Computed values

| Compound | Space group | System | Theory | Remark | Result | measured |
|---|---|---|---|---|---|---|
| monoclinic PbHg3Se2Te2 | Cm | - | DFT (LDA) | - | energy of formation -0.17 eV/atom | - |
| orthorhombic Ca2Y2AgAuTe6 | Amm2 | ε_biax = +2% in the (001) plane | PET-OMat-S+D3(BJ) (machine-learned potential) | - | energy relative to the unstrained cell 4.912 meV/atom; mean in-plane stress, positive in tension 1.342 GPa | - |
| zinc-blende Si0.5Ge0.5 | - | ε_biax = +0.5% in the (111) plane | WC | - | volume 21.6 Å³/atom | - |
| monoclinic Ge4S2SeTe | C2/m | - | DFT-r2SCAN | doubtful: the gap is so narrow that the bands may be inverted | mean electron mass 0.10 m_e | - |
| IrGe | P4/nmm | - | DFT-r2SCAN | - | volume 15.1 Å³/atom | IrGe (Pnma): volume = 15.37 Å³/atom (diffraction) |
| tetragonal ordered Si0.1Ge0.9 | I-4m2 | uniaxial strain ε = +1.6% along [110] | PET-OMAD-S (machine-learned potential) | without LO-TO splitting | top optical phonon 376 cm-1 | - |
| tetragonal intermetallic VRuCu2 | P4/mmm | - | DFT (LDA) | without LO-TO splitting | top optical phonon 274 cm-1 | - |
| rhombohedral AlBAsSb | R3m | external pressure of 8 GPa | rev-vdW-DF2 | - | density of states within about 0.2 eV of the Fermi level 0.302 states/eV per atom; mean Fermi velocity 9.667 10⁵ m/s | - |
| tetragonal Cs3VO4 (cesium orthovanadate) | I-42m | - | LDA+U | - | theoretical band gap 3.09 eV | - |
| CaIrRhO6 | P312 | - | DFT-HSE06 | doubtful | energy of formation -1.18 eV/atom | - |
| monoclinic yttrium scandium indium nitride YSc2In2N5 | C2/m | - | DFT-r2SCAN | without LO-TO splitting | top optical phonon 592 cm-1 | - |
| Rb2SiH6 | Fm-3m | - | DFT-PBEsol | - | mean electron mass 0.43 m_e | - |